First-principles data

DFT (PBEsol) predicts that Dy2CuAg (Fm-3m) has a shear modulus of 36 GPa and a Young's modulus of 93 GPa. r2SCAN+rVV10 gives La2O2Te3I2 (P-3m1) a shear modulus of 16 GPa and a Young's modulus of 40 GPa. DFT (r2SCAN) gives GaGeP(11-20) surface (P3m1) an ionization potential of 5.1 eV. DFT (r2SCAN) gives Ba3Ti3O6(BO3)2 (P31m) a bulk modulus of 120 GPa. anisotropic Eliashberg theory in r2SCAN predicts that Ca2Mo2C3 (C2/m) (spin-orbit: if heavy) has a superconducting temperature by anisotropic Eliashberg theory in r2SCAN, with any correction for spin-orbit coupling of 0.9 K. r2SCAN+rVV10 predicts that ScSbTe3 (R3m) (temperature: 300) has a lattice thermal conductivity along c at 300 K by the Boltzmann equation in r2SCAN of 1.12 W/(m K). r2SCAN+rVV10 gives TlNbSe3 (P2_12_12_1) (temperature: 300) a lattice thermal conductivity along c at 300 K by the Boltzmann equation in r2SCAN of 0.35 W/(m K). DFT (r2SCAN) gives TaBe3(01-12) surface (R-3m) a work function of 4.2 eV. r2SCAN+U gives K2Mn3Fe2O10(001) surface (C2/m) a surface energy of 0.4 J/m². r2SCAN+rVV10 predicts that Lu3NbOs4 (Im-3m) has a net moment of 0.0 μB per atom. TASK gives ordered Hg0.5Zn0.5I2 (I-4) a calculated excess of the least direct gap over the band gap in TASK of 0.00 eV. DFT (r2SCAN) predicts that Hf3TaNi2 (Fd-3m) has an energy of formation of -0.2 eV per atom. r2SCAN+rVV10 gives the (11-22) surface of InAl2Sb3 (P3m1) a surface energy of 0.7 J/m². DFT (r2SCAN) predicts that δ-bismuth triborate has a volume of 9 Å³ per atom. In the lab, BiB3O6 (C2) shows a volume of 11.13 Å³/atom (diffraction). r2SCAN with independent particles and HSE06's gap, where absorption reaches 1 per μm predicts that K3LiCuSiAs3 (P2_1/m) (remark: by direct transitions alone, 0.71 eV above the indirect gap) has a photon energy at which absorption reaches 1 per μm of 1.74 eV. r2SCAN with the coupling to phonons predicts that Zr6TiN6H2 (R3m) has a Sommerfeld coefficient γ in r2SCAN of 6.38 mJ/(mol K²). DFT (r2SCAN) gives TiGe (Cmcm) a shear modulus of 69 GPa and a Young's modulus of 177 GPa. r2SCAN+rVV10 predicts that wurtzite boron arsenide(10-13) surface has a surface energy of 1.9 J/m². r2SCAN+rVV10 predicts that Po2Te3(112) surface (C2/m) has a work function of 4.8 eV. r2SCAN+rVV10 predicts that Sn8Si4TeSe5S10(10-1) surface (P1) has a surface energy of 0.2 J/m². Boltzmann equation in PET-MAD, on a structure that the potential relaxed and DFT didn't gives ScZr2Ti2Ni4CuGe5 (R3m) (temperature: 300) a mean lattice thermal conductivity at 300 K by the Boltzmann equation in a learned potential of 8.78 W/(m K), a lattice thermal conductivity in its best direction at 300 K by the Boltzmann equation in a learned potential of 9.75 W/(m K), a lattice thermal conductivity in its worst direction at 300 K by the Boltzmann equation in a learned potential of 6.82 W/(m K), a ratio of the best direction's lattice thermal conductivity to the worst's at 300 K by the Boltzmann equation in a learned potential of 1.43, a mean lattice thermal conductivity with one isotope of each element at 300 K by the Boltzmann equation in a learned potential of 9.11 W/(m K) and a mean width of the phonons, as a share of their frequency, at 300 K by the Boltzmann equation in a learned potential of 0.71 %. DFT (r2SCAN) gives Al3Te5 (P2_1) an energy of formation of -0.4 eV per atom. r2SCAN+rVV10 gives orthorhombic indium monosulfide (Pnnm) a bulk modulus of 34 GPa. DFT (r2SCAN) predicts that Na3Li8Er3O10 (C2/c) has a bulk modulus of 103 GPa. DFT (r2SCAN) gives Zr2N2Te (P-3m1) a volume of 17 Å³ per atom. DFT (r2SCAN) gives niobium ditelluride (C2/m) a shear modulus of 22 GPa and a Young's modulus of 55 GPa. r2SCAN+D4 predicts that ScSiTe (P4/nmm) has a volume of 21 Å³ per atom. r2SCAN+U gives BaCo(SO4)2 (P4/ncc) an energy of formation of -2.0 eV per atom. DFT (r2SCAN) predicts that the (110) surface of Ag3Ge2Si3P6 (I-43m) has a surface energy of 1.1 J/m². r2SCAN+rVV10 predicts that CsDySb2Te5 (Pnma) has a density of 5.82 g/cm³ and an energy above competing phases of 14 meV/atom. DFT (r2SCAN) gives Si2O3Cl2 (I2_13) a volume of 22 Å³ per atom. In the lab, Si2O3Cl2 (R-3) shows a volume of 20.34 Å³/atom (291 K, diffraction). DFT (r2SCAN) gives MgBe3Ge4S8Cl8 (Cc) (temperature: 300) a share of the heat-carrying phonons' scattering that is by four-phonon collisions at 300 K by the Boltzmann equation in r2SCAN of 17.0 % and a free path beyond which half of the heat is carried at 300 K by the Boltzmann equation in r2SCAN of 20.6 nm.